DFT results

r2SCAN+U gives triclinic Ni9O10 (space group P-1) a heat of formation of -1.14 eV atom⁻¹.
r2SCAN predicts that monoclinic Rb2W2O7 (space group C2/c) has a density ρ of 4.99 g/cm^3, a formation energy with respect to competing phases of 67 meV/atom and a cohesive energy of 5.71 eV atom⁻¹.
r2SCAN+rVV10 gives orthorhombic Ag2HfI6 (space group Fdd2) a density ρ of 5.90 g/cm^3, a formation energy with respect to competing phases of 26 meV/atom and a cohesive energy of 3.08 eV atom⁻¹.
r2SCAN+U predicts that Cu3VO4 (space group Pnnm) has an average volume per atom of 11.4 Å³ per atom.
r2SCAN gives the (011) surface of orthorhombic Mg2In12Sn10PTe23 (space group Imm2) a surface formation energy of 0.23 J/m^2.
HSE06 gives La2InAlO6 (space group P21/c) a computed direct gap E_g^dir of 5.95 eV.
r2SCAN predicts that Al2SF4 (space group P42/n) has a computed direct gap E_g^dir of 4.97 eV.
r2SCAN+rVV10 gives rhombohedral ordered CdTe0.8S0.2 (space group R3m) a heat of formation of -0.54 eV atom⁻¹.
r2SCAN predicts that La3O4Cl (space group P4/mmm) has an average volume per atom of 19.5 Å³ per atom.
r2SCAN gives hexagonal AlTe (space group P63/mmc) an electronic dielectric permittivity ε_el (r2SCAN meta-GGA) of 6.65.
HSE06 gives tetragonal Cs3LuH6 (space group I4/m) an average volume per atom of 24.1 Å³ per atom.
HSE06 gives monoclinic Sr7BeMn16F48 (space group Cm) a density ρ of 3.61 g/cm^3 and a formation energy with respect to competing phases of 50 meV/atom.
HSE06 predicts that orthorhombic MgB7 (space group Imma) has a computed direct gap E_g^dir of 2.47 eV.
a learned potential, on a structure that the potential relaxed and DFT didn't predicts that orthorhombic Li3BS3 (space group Pnma) has a V_MLIP (MLIP-relaxed geometry, not DFT-relaxed) of 17.69 Å³ per atom, a MLIP formation energy (MLIP-relaxed structure, no DFT relaxation) of -1.197 eV atom⁻¹ and a MLP-predicted formation energy with respect to competing phases for a structure relaxed by the MLP only, without DFT of 27 meV/atom. In experiments on it, the volume is 18.05 Å³/atom (293 K, diffraction).
HSE06 predicts that hexagonal Be3NbN3 (space group P-6m2) has a computed energy gap of 2.00 eV.
r2SCANh gives B2O3 (space group P-6) a heat of formation of -2.53 eV atom⁻¹. When B2O3 (phase not stated) is measured, the formation enthalpy is -1273.5 kJ/mol (298.15 K).